DFT results

Q: What does DFT (PBEsol) give for HfZrCN [P4/mmm, tetragonal] (remark: without LO-TO splitting)?
A: The highest Γ-point phonon frequency is 553 1/cm.

Q: What does PET-MAD-S 1.6+D3(BJ) (machine-learned potential) give for ordered Mg$_{2}$Si$_{0.5}$Ge$_{0.5}$ [P4/mmm, tetragonal] (+3% strain along the [100] axis, no transverse cell relaxation) (remark: without LO-TO splitting)?
A: The highest Γ-point phonon frequency is 341 1/cm.

Q: What does DFT (r2SCAN) give for RbLaS₂ [R3̄m] (-1.2% equibiaxial strain in (101̄0)) (remark: without LO-TO splitting)?
A: The highest Γ-point phonon frequency is 246 1/cm.

Task: estimate the r2SCAN+D3(BJ) result for WSeTe [P-3m1, trigonal] (+2% (0001) biaxial strain, out-of-plane dimension fixed) (remark: without LO-TO splitting).
Answer: highest Γ-point phonon frequency 278 1/cm

Task: estimate the DFT (PBE) result for B1 zirconium nitride (remark: without LO-TO splitting).
Answer: highest Γ-point phonon frequency 477 1/cm

Task: estimate the DFT (PBEsol) result for zinc-blende Si$_{0.5}$Ge$_{0.5}$ (+3.6% (110) biaxial strain, out-of-plane dimension fixed) (remark: without LO-TO splitting).
Answer: highest Γ-point phonon frequency 386 1/cm
As measured, Si0.5Ge0.5 (diamond-type random alloy, Fd-3m) has a highest zone-centre phonon of 490 cm⁻¹ (film, 300 K, Raman scattering).

Task: estimate the rigid-ion Morse (force field) result for cuprite cuprous oxide (-1.5% strain applied along the [111] axis) (remark: without LO-TO splitting).
Answer: highest Γ-point phonon frequency 713 1/cm
In the lab, unstrained Cu2O (cuprite, Pn-3m) shows a highest zone-centre phonon of 605 cm⁻¹ (single crystal, infrared reflectance with Kramers-Kronig transformation).

Q: What does DFT (PBEsol) give for AgSn [R-3m, rhombohedral] (at the lattice parameters of AgAl) (remark: without LO-TO splitting)?
A: The highest Γ-point phonon frequency is 242 1/cm.